DFT results

Compound, Symmetry, System, Theory, Volume [Å³/atom], expt.
Ag₂Cu₂Al, "R3m, No. 160", +3.6% [0001] uniaxial strain, DFT (PBEsol), 14.6, -
ordered Mg₀.₂₅Hg₀.₅Zn₀.₂₅O, "Pmmm, No. 47", -, DFT (PBE), 13.0, -
Li₄Mg₂PbSn, "R3̄m, No. 166", +3% [0001] uniaxial strain, DFT (PBE), 19.7, -
Sc₂In, "P6₃/mmc, No. 194", -, DFT (r2SCAN), 23.1, -
zinc-blende ZnS, F-43m, +1.5% biaxial strain in the (001) plane, PBE+D3, 19.8, unstrained ZnS (F-43m): volume = 19.09 Å³/atom (diffraction)
ordered Zr₀.₅Ti₀.₅Si₀.₅Ge₀.₅, "Pm, No. 6", -, PET-OMat-S (machine-learned potential), 17.1, -
CdHg₅Se₆, "P1, No. 1", -, SevenNet-0 (machine-learned potential), 28.8, -
Sr₂CP₂Cl₂, "C2/m, No. 12", -, DFT (PBE), 27.6, -